DFT results

Q: What does LDA give for Al₃InAsPSb₂ (Pmm2)?
A: The theoretical VBM–CBM gap is 0.54 eV.

Task: estimate the LDA result for HfGeO4 (Cmmm).
Answer: cell parameter a 6.455 Å, unit cell dimension b 6.576 Å, lattice parameter c 3.023 Å, density 8.157 g/cm^3, nearest-neighbor distance averaged over all atoms 1.922 Å and mean Ge–neighbor distance (6 nearest neighbors) 1.918 Å

Task: estimate the PBE result for the (110) face of ZnMgO₂ (P4/mmm) (8.6 Å film).
Answer: EA 3.39 eV

Q: What does PBEsol give for Hf₃CN₂ (P6₃22)?
A: The lowest Γ-point phonon frequency excluding acoustic modes (imaginary reported as negative) is 129.7 cm⁻¹.

Task: estimate the r²SCAN result for the (010) face of SnCuAg₂ (Pm) (20.6 Å film) (remark: doubtful: it includes the strain energy of another functional's geometry).
Answer: surface energy γ 0.67 J/m^2

Task: estimate the PBE result for a neutral Sc-on-In antisite defect in InSc₂YN₄ (I4̄m2) (32-atom cell, from the pure elements).
Answer: formation enthalpy -4.48 eV

Q: What does PBE+D3(BJ) give for the (112̄0) face of AgLaO₂ (P6₃/mmc) (9.6 Å film)?
A: The EA is 1.49 eV.

Task: estimate the PBE+D3 result for BiSbI6 (R3).
Answer: m_h* (harmonic average over directions) 1.337 m₀

Task: estimate the r²SCAN result for a neutral C vacancy (3-fold site) in WSiC2 (R3m) (28-atom cell).
Answer: electronic density of states near the Fermi level (within about 0.4 eV) 0.296 states/eV per atom

Q: What does PET-OMAD-S (machine-learned potential) give for VNbTaN₃ (P3m1)?
A: The elastic stiffness constant C44 is 194.5 GPa.

Task: estimate the PBE result for GeSi2N4 (Pm).
Answer: cell parameter a 7.803 Å, unit cell dimension b 2.985 Å and lattice parameter c 7.813 Å

Q: What does PBE give for a neutral Cd vacancy (site 2 of 2) in CdZn3O4 (P3m1) (48-atom cell, from the pure elements)?
A: The formation enthalpy is 4.33 eV.

Task: estimate the r²SCAN result for a neutral Hf vacancy in HfTiO₄ (hafnium titanate) (P2₁/m) (24-atom cell).
Answer: theoretical largest E_g near the Fermi energy 1.651 eV
When HfTiO4 (orthorhombic, Pbcn) is measured, the optical gap is 3.42 eV (nanostructure, nanocrystalline sputtered film, allowed indirect transition, optical transmission).

Task: estimate the PBE result for Ga₂Al₂P₃As (Amm2) (remark: doubtful: it includes the strain energy of another functional's geometry).
Answer: Ga₄P₃As–Al₄P₃As mixing energy (Amm2 endmembers as reference) 3.257 meV per atom

Q: What does PBE give for Al₆C₃N₂ (R3̄m)?
A: The cell parameter a is 3.275 Å and the lattice parameter c is 40.51 Å.
In experiments on it, a = 3.248, c = 40.03 Å (diffraction).

Task: estimate the r2SCAN+D3(BJ) result for a neutral S vacancy (next to 1 Mo and 2 W) in Mo₃WS₆Se₂ (Pmm2) (24-atom cell).
Answer: avg. 1NN radial relaxation around the defect (+ outward, − inward) -0.034 Å and displacement d_max of the most displaced host atom 0.051 Å

Q: What does PBE give for ZnSnO3 (C2/m)?
A: The cell parameter a is 13.03 Å, the unit cell dimension b is 3.272 Å, the lattice parameter c is 6.170 Å, the density is 6.044 g/cm^3, the nearest-neighbor distance averaged over all atoms is 1.987 Å and the cell angle beta (conventional cell) is 104.2 degrees.

Q: What does PBE give for hexagonal diamond elemental silicon (P6₃/mmc)?
A: The mean atomic volume is 20.4 Å3/atom.
Experimentally, Si (Fd-3m) has a volume of 20.02 Å³/atom (298 K, diffraction).

Q: What does PBEsol give for the (0001) face of In₃Cd (P6₃/mmc) (13.5 Å film)?
A: The surface energy γ is 0.44 J/m^2.

Q: What does HSE06@PBE give for a neutral O vacancy (site 1 of 4) in YNbO₄ (yttrium orthoniobate) (P2₁) (24-atom cell)?
A: The theoretical largest E_g near the Fermi energy is 3.771 eV and the theoretical occupied-unoccupied gap is 0.547 eV.
Measurements on undoped YNbO4 (C2/c) find a band gap of 4.4 eV (transmittance).

Task: estimate the PBEsol result for IrTaSi (Pnma).
Answer: mean atomic volume 14.6 Å3/atom
When IrTaSi (Pnma) is measured, the volume is 14.64 Å³/atom (diffraction).

Task: estimate the r²SCAN result for a free-standing 2D crystal of orthorhombic palladium disulfide (2 layers).
Answer: theoretical lowest direct bandgap 1.391 eV

Q: What does PBE give for a neutral Al interstitial in Al3AsSb2 (P-4m2) (24-atom cell, from the pure elements) (remark: doubtful)?
A: The formation enthalpy is 2.00 eV.

Q: What does PBEsol give for the (110) face of Hf₆C₅ (C2/m) (14.0 Å film)?
A: The work function Φ is 2.91 eV.